Simulation summary

CaCu5-type lanthanum pentanickel [P6/mmm, no. 191] by PET-OMat-S (machine-learned potential) → atomic volume 14.2 Å³ per atom [experimental value: volume = 14.46 Å³/atom (diffraction)]
In<sub>2</sub>AgSn [P4/mmm, no. 123] by PET-OMat-S (machine-learned potential) → atomic volume 24.8 Å³ per atom
CaPd<sub>2</sub>Cd [Fm-3m, no. 225] by r2SCAN → atomic volume 19.0 Å³ per atom
YAl<sub>3</sub>B<sub>2</sub>N<sub>6</sub> [P3m1, no. 156] by PBE → atomic volume 10.2 Å³ per atom
ordered Ga<sub>0.5</sub>Al<sub>0.5</sub>As [Cm, no. 8] by CHGNet 0.3.0 (machine-learned potential) → atomic volume 23.7 Å³ per atom
Ti3C2Ge [P63/mmc], at 4.5 GPa by PET-OMat-S (machine-learned potential) → atomic volume 12.1 Å³ per atom
Nb<sub>2</sub>CoCu [Pm, no. 6] by PBE → atomic volume 14.6 Å³ per atom
Hf4PtMg [C2/m] by SevenNet-l3i5 (machine-learned potential) → atomic volume 20.6 Å³ per atom
Li<sub>2</sub>BiAsF<sub>12</sub> [P-1, no. 2], under uniaxial strain of -1% in the [001] direction by PBE → atomic volume 13.8 Å³ per atom
gamma-TiCu [P4/nmm, no. 129], under biaxial strain of +0.5% in the (100) plane by PET-OMat-S (machine-learned potential) → atomic volume 14.4 Å³ per atom [experimental value: unstrained TiCu (P4/nmm): volume = 14.22 Å³/atom (diffraction)]
PdPt<sub>2</sub>Co<sub>3</sub>O<sub>6</sub> [C2/m, no. 12] by r2SCAN → atomic volume 10.3 Å³ per atom
In<sub>2</sub>GaAlN<sub>4</sub> [Ama2, no. 40] by PET-OMAD-S (machine-learned potential) → atomic volume 13.1 Å³ per atom
α-elemental tin by PBEsol → atomic volume 34.9 Å³ per atom [experimental value: volume = 34.19 Å³/atom (diffraction)]
Ga<sub>4</sub>AlSbAs<sub>4</sub> [I-4m2, no. 119] by r2SCAN+D3(BJ) → atomic volume 23.6 Å³ per atom
ordered InP<sub>0.5</sub>As<sub>0.5</sub> [P3m1, no. 156] by r2SCAN → atomic volume 27.1 Å³ per atom
PtTe [R-3m, no. 166], under biaxial strain of +1.5% in the (0001) plane by vdW-DF-cx → atomic volume 23.3 Å³ per atom [experimental value: unstrained PtTe (R-3m): volume = 22.65 Å³/atom (diffraction)]